Computed values

1. AuPd2Sn in Ama2, #40: DFT (PBEsol) E_form -0.37 eV per atom
2. CaAl2HfO6 in P4/mmm, #123: DFT (PBEsol) wavenumber of the lowest-lying optical phonon at the Brillouin zone centre (negative if imaginary) -214.6 cm⁻¹
3. Li3Ni3AgO8 in R-3m, #166, under 15 GPa pressure: LDA (VWN) near-Fermi-level density of states (DOS, window half-width ≈ 0.4 eV) 0.552 states/eV per atom, degree of spin polarisation around E_F 45.26 %, maximum atom-resolved spin moment 0.561 μ_B
4. tin monoxide (SnO), two-dimensional (2D) nanosheet: DFT-LDA ionisation energy 5.75 eV
5. Ba3ZrTi2O9 in Pmm2: DFT (PBEsol) cell volume per atom 13.4 Å^3/atom
6. WSSe in R3m, #160, +1.5% biaxial strain in (0001), no Poisson relaxation: PBE+D3(BJ) total energy per atom referenced to zero strain 6.681 meV/atom, mean biaxial stress (tension positive) 3.858 GPa
7. aluminum nitride (AlN) in Fm-3m, #225: PBEsol+D3(BJ) calculated bandgap 4.36 eV [measured: AlN (phase not stated): band gap 6.2 eV (298 K, second group's measurement, ±0.1 eV, optical absorption)]
8. Ca2ZrSnO6 in I4/m, #87: DFT (PBE) E_form -2.71 eV per atom
9. Cd3HgSe4 in R-3m: r2SCAN meta-GGA lattice parameter along the a axis 4.030 angstrom, lattice constant c 39.56 angstrom, ρ 7.641 g/cm3, nearest-neighbor distance averaged over all atoms 2.844 angstrom
10. YAlN2 in I4_1/amd, #141: revPBE (remark: doubtful: it includes the strain energy of another functional's geometry) E_form -1.04 eV per atom
11. silicon disulfide (SiS2) in P2_1/c, #14: PBE+D3(BJ) (remark: without LO-TO splitting) highest optical phonon frequency at Γ 591 cm⁻¹ [measured: SiS2 (bulk chain structure of edge-sharing tetrahedra, Ibam): highest zone-centre phonon 630 cm⁻¹ (Raman)]
12. Mo2Se3Te in Pmm2: DFT-LDA calculated bandgap 0.63 eV [measured: Mo2Se3Te (alloy, P63/mmc): optical gap 1.42 eV (1 layer, photoluminescence peak)]
13. SeMoO6 in Amm2: rev-vdW-DF2 ρ 4.332 g/cm3, nearest-neighbor distance averaged over all atoms 1.782 angstrom, lattice parameter along the a axis 3.675 angstrom, unit-cell parameter b 3.679 angstrom, lattice constant c 15.36 angstrom, average distance from the Se site to its 5 nearest neighbors 1.883 angstrom
14. manganese phosphorus trisulfide (MnPS3), two-dimensional (2D) nanosheet, isotropic in-plane strain of +0.75%: DFT (PBE) nearest-neighbor distance averaged over all atoms 2.170 angstrom, z_max − z_min of the atomic positions 3.232 angstrom, minimum first-shell distance around S 2.056 angstrom, distance from sulfur to the furthest atom in its first coordination sphere 2.056 angstrom
15. Si2GeO6 in C222, #21, ε_biax = +2% in the (001) plane: DFT (PBE) cell volume per atom 15.1 Å^3/atom
16. Na2Mn3VO8 in R-3m, #166, under 2 GPa pressure: DFT-LDA net spin moment 0.67 μB/atom
17. Pb5STe4 in I4/mmm, #139: DFT (PBE) hole effective mass m_h* harmonically averaged over directions 0.142 m₀, arithmetic mean of the Voigt and Reuss shear moduli 23.38 GPa, Young's modulus E in the Hill approximation 58.55 GPa, elastic stiffness c11 70.21 GPa, elastic stiffness c12 40.53 GPa
18. AlBN2 in Pmma: rev-vdW-DF2 cell volume per atom 11.7 Å^3/atom
19. SrCaFe2O6 in P4/mmm, -3% biaxial strain in the (100) plane: DFT (PBE) cell volume per atom 10.7 Å^3/atom
20. MgCu2-type ZrV2, ε_biax = -3.6% in the (001) plane: AM05 cell volume per atom 15.8 Å^3/atom [measured: unstrained ZrV2 (Fd-3m): volume 17.23 Å³/atom (diffraction)]
21. MoPtSe4 in P2/m, #10: rVV10 (remark: not the ground state) ρ 7.536 g/cm3, nearest-neighbor distance averaged over all atoms 2.577 angstrom, lattice parameter along the a axis 5.583 angstrom, unit-cell parameter b 3.612 angstrom, lattice constant c 6.633 angstrom, angle between the a and c axes of the conventional cell 91.12 deg
22. MnNiP in P-62m: PET-OMat-S (machine-learned potential) cell volume per atom 11.3 Å^3/atom
23. YScInN3 in I4mm, #107, ε_biax = -2% in the (100) plane: WC calculated bandgap 0.44 eV
24. Ge2Sb2Te5 in P-1, P-1 order with 50% unlike pairs: PET-MAD-S 1.6 (machine-learned potential) energy per atom referenced to the Cm atomic arrangement -0.949 meV/atom
25. Al5P4As in I-4, #82, ε_biax = -1% in the (001) plane: GFN1-xTB (tight binding) cell volume per atom 21.2 Å^3/atom
26. InAlS3 in R-3c, #167: optB86b-vdW hole effective mass m_h* harmonically averaged over directions 0.335 m₀
27. RuCo2NiSi8 in R3m, #160: PET-OMat-S (machine-learned potential) elastic stiffness c44 53.27 GPa
28. Fe4N in P-43m: DFT (PBEsol) cell volume per atom 10.5 Å^3/atom [measured: volume 10.89 Å³/atom (diffraction)]
29. YLuO3 in P3m1, -1% biaxial strain in the (11-20) plane: DFT (PBE) lattice parameter along the a axis 3.599 angstrom, lattice constant c 5.775 angstrom, ρ 7.915 g/cm3, nearest-neighbor distance averaged over all atoms 2.238 angstrom, minimum first-shell distance around O 2.152 angstrom, distance from oxygen to the furthest atom in its first coordination sphere 2.575 angstrom
30. AlNbAs2Br2, two-dimensional (2D) nanosheet, isotropic in-plane strain of -0.8%: DFT (PBEsol) (remark: doubtful) ionisation energy 5.31 eV
31. Ti3Nb2N5 in R-3m, #166, at the lattice parameters of Hf3Nb2N5: r2SCAN meta-GGA calculated bandgap 0.00 eV
32. Ga4TeSeS2 in P3m1: PET-MAD-S 1.6+D3(BJ) (machine-learned potential) bulk modulus B 33 GPa